DFT results

MgZn₂PAs (P3m1) was studied in DFT-PBEsol (remark: doubtful: the gap is so narrow that the bands may be crossed or inverted), where its calculated minimum direct band gap equals 0.885 eV.
Ga₃AlAs₄ (P-4m2) (+2% (001) biaxial strain) was studied in GW (G₀W₀@PBE), where its calculated minimum direct band gap equals 1.124 eV. When Ga0.75Al0.25As (alloy, F-43m) is measured, the band gap is 1.81 eV (film, 300 K, direct, reflectivity).
Within PBE+D3(BJ), diaspore (HAlO₂) (Pnma) is found to have a calculated minimum direct band gap of 5.879 eV.
Within mBJ, CdZnSeTe (P3m1) is found to have a calculated minimum direct band gap of 1.146 eV.
Within HSE06@PBE, InAuS3 (C2/c) (-1.2% biaxial strain in the (100) plane) is found to have a calculated minimum direct band gap of 1.415 eV.
HfNF (F-43m) was studied in DFT-PBEsol, where its calculated minimum direct band gap equals 4.116 eV.
ZrO₂ (zirconium oxide) (Pca2₁) was studied in HSEsol, where its calculated minimum direct band gap equals 5.606 eV. Measurements on ZrO2 (monoclinic, P21/c) find a smallest direct gap of 5.3 eV (electron energy loss spectroscopy).
Ga₂Al₂Sb₃As (R3m) (+0.5% (11-20) biaxial strain) was studied in HSE06@PBE, where its calculated minimum direct band gap equals 0.841 eV.